Calculated properties

Calculations on Fe2PdAl3 in P-3m1 with PBEsol yield a speed of sound (longitudinal, polycrystalline) of 7.088 km s⁻¹, a transverse elastic wave velocity in the polycrystal of 4.125 km s⁻¹ and a θD from the mean sound velocity of 591.5 K.
With PBEsol, we obtain for MoW3 in Immm (on the lattice of TaW3) a lowest zone-centre optic mode frequency (negative when imaginary) of 120.9 cm^-1.
Calculations on CrGeS2 in R-3m with MACE-MPA-0 (machine-learned potential) (remark: not the ground state) yield an elastic modulus C44 of 17.65 GPa, a Poisson's ratio (Voigt–Reuss–Hill average) of 0.304, a speed of sound (longitudinal, polycrystalline) of 3.994 km s⁻¹, a transverse elastic wave velocity in the polycrystal of 2.119 km s⁻¹ and a θD from the mean sound velocity of 265.4 K.
Calculations on NaGaS2 in I4/mcm with r2SCAN (remark: doubtful) yield an electron effective mass of 0.26 m_e.
Calculations on ZrRhP in F-43m with PBEsol+DMFT yield a largest local d moment surviving at long times in the paramagnet of 0.049 Bohr magnetons and a largest instantaneous d-shell magnetic moment of 1.197 Bohr magnetons.
With PET-OMAD-S (machine-learned potential), we obtain for Hf3Ta2NbC6 in P-3m1 an isotropic shear modulus μ (Hill approximation) of 166.7 GPa, an aggregate Young's modulus Y (VRH) of 412.9 GPa, an elastic modulus C11 of 473.7 GPa, an elastic modulus C12 of 140.4 GPa, an elastic modulus C13 of 175.5 GPa and an elastic modulus C33 of 437.9 GPa.
Calculations on TaPd2 in Immm (-2.25% biaxial strain in the (100) plane) with SCAN+rVV10 yield a calculated energy gap of 0.00 eV.
Calculations on Hf6PtAl2 in P-62m (at 2 GPa) with r2SCAN yield a calculated energy gap of 0.00 eV.
With LDA, we obtain for tetragonal ScZrSi2Bi2 in P4mm a lowest zone-centre optic mode frequency (negative when imaginary) of 77.65 cm^-1.
Calculations on tetragonal LaIrSiN in P4/nmm with LAK yield an average volume per atom of 16.9 A^3/atom.
Calculations on orthorhombic BeZn3SeTe3 in Pmm2 with r2SCAN yield a lowest zone-centre optic mode frequency (negative when imaginary) of 53.12 cm^-1, an average high-frequency dielectric constant of 7.327 and an orientationally averaged refractive index in the long-wavelength limit of 2.707.
With DSH, we obtain for monoclinic BaSi4O9 in C2 (lattice parameters set to PbSi4O9 values) a calculated energy gap of 8.58 eV.
With r2SCAN, we obtain for InB3N3P in R3m a lowest zone-centre optic mode frequency (negative when imaginary) of 93.63 cm^-1.
With vdW-DF3-opt1, we obtain for monoclinic KHS in P2_1/m an average volume per atom of 21.7 A^3/atom.
In the lab, AgAlO2 (3-layer polytype, R-3m) at ambient pressure shows a highest zone-centre phonon of 711 cm⁻¹ (powder, Raman). Calculations on delafossite AgAlO2 in R-3m (pressurized to 3 GPa) with r2SCAN (remark: without LO-TO splitting) yield a top zone-centre optical mode of 727 cm^-1.
Calculations on orthorhombic BaZnO2 in Cmcm (-1% biaxial strain parallel to (001)) with LDA yield a calculated min. direct gap of 2.560 eV.
Calculations on tetragonal K4InI5 in I4/m with WC (remark: doubtful: it includes the strain energy of another functional's geometry) yield a ΔHf of -1.39 eV atom⁻¹.
With r2SCAN, we obtain for Mg2ZrCu in I4/mmm a length of lattice vector a of 4.455 Å, a unit-cell parameter c of 15.43 Å, a crystal density of 4.411 g/cm^3 and a mean nearest-neighbor separation of 2.829 Å.
Calculations on tetragonal Sr2Cu2SSeF2 in P4mm with PBEsol yield an isotropic shear modulus μ (Hill approximation) of 34.98 GPa, an aggregate Young's modulus Y (VRH) of 90.20 GPa, an elastic modulus C11 of 139.1 GPa, an elastic modulus C12 of 32.79 GPa and an elastic modulus C13 of 51.88 GPa.
With BEEF-vdW, we obtain for hexagonal BaCaOTe in P6_3mc (remark: without LO-TO splitting) a top zone-centre optical mode of 522 cm^-1.
Calculations on monoclinic SbNO in Cc (-0.5% biaxial strain parallel to (001)) with PET-OMat-S (machine-learned potential) yield a lowest zone-centre optic mode frequency (negative when imaginary) of 144.1 cm^-1.
With PBEsol, we obtain for K2MgGeTe4 in I-42m a θD from the mean sound velocity of 161.9 K.
Calculations on tetragonal YZrGe in P4/nmm with PBEsol (remark: without LO-TO splitting) yield a top zone-centre optical mode of 234 cm^-1.
Calculations on tetragonal ordered Hf0.5Zr0.5In0.5Al0.5 in P4mm with TM yield a density of electronic states g(E) within roughly 0.2 eV on either side of the Fermi level of 0.725 states/eV per atom and an average band velocity magnitude at EF of 3.885 10⁵ m/s.